DFT results

chalcopyrite ZnGeP2 (I-42d) by RPBE -> electronic permittivity 12.1 [expt.: electronic permittivity 10.07 (chalcopyrite)]
ScCo2 (Fd-3m) by DFT (r2SCAN) -> lattice constant a 6.903 Å [expt.: a = 6.928 Å (MgCu2 type)]
tetragonal Hg2Pt (P4/mmm) by r2SCAN+D4 -> volume 22.1 Å³ per atom [expt.: volume 21.33 Å³/atom (diffraction)]
orthorhombic In4Ba5Te4S7 (Imm2) by DFT-PBEsol -> lattice constant a 4.356 Å, lattice constant b 38.696 Å, lattice constant c 7.300 Å [expt.: a = 4.376, b = 39.11, c = 7.345 Å (293 K, diffraction, on the paper's own axes)]
tetragonal zinc arsenide (P4_2/nmc) by optB88-vdW -> lattice constant a 8.433 Å, lattice constant c 11.897 Å [expt.: a = 8.34 Å (tP40)]
triclinic BaPdI4O12 (P1), structure relaxed at the r²SCAN level by LC-ωPBE -> calculated band gap 9.57 eV [expt.: band gap 1.97 eV (UV-vis diffuse reflectance)]
beta-gallium(III) nitride by AM05 -> energy of formation -0.51 eV per atom [expt.: GaN (P63mc): formation enthalpy -160 kJ/mol (298 K, thermochemical tables)]
CdIn2S4 (Fd-3m) by r2SCAN+rVV10 -> volume 22.9 Å³ per atom [expt.: volume 22.48 Å³/atom (diffraction)]
rhombohedral In2Zn2S5 (R3m), at the r2SCAN+rVV10 geometry by hybrid DFT (HSE06) -> calculated band gap 0.88 eV [expt.: band gap 2.7 eV (IIIa, 300 K, direct, E perpendicular to c, absorption)]
Heusler AlTiCo2 by BEEF-vdW -> lattice constant a 5.847 Å [expt.: a = 5.847 Å]
monoclinic lithium carbonate by DFT (r2SCAN) -> static permittivity 5.1 [expt.: static permittivity 4.9 (291 K, at 200 kHz)]
cubic lutetium dihydride by revPBE+D3 -> longitudinal speed of sound 4.31 km/s, transverse speed of sound 2.54 km/s, Debye temperature 384 K [expt.: Debye temperature 361 K]
monoclinic zinc diarsenide by BLYP -> volume 25.8 Å³ per atom [expt.: volume 23.29 Å³/atom (diffraction)]
Mn3Al2Si3O12 (Ia-3d) by MS2 -> volume 9.8 Å³ per atom [expt.: volume 9.79 Å³/atom (261 K, diffraction)]
aluminum arsenide by MS2 -> energy of formation -0.62 eV per atom [expt.: formation enthalpy -27.8 kcal/mol (298 K)]
rhombohedral rubidium chlorate (R3m) by r2SCAN+rVV10 (remark: without LO-TO splitting) -> top optical phonon 942 cm⁻¹